First-principles data

C5H6N4O (space group #4); r2SCAN+rVV10; volume per atom 8.7 Å³/atom; vs observed: volume = 9.37 Å³/atom (295 K, diffraction)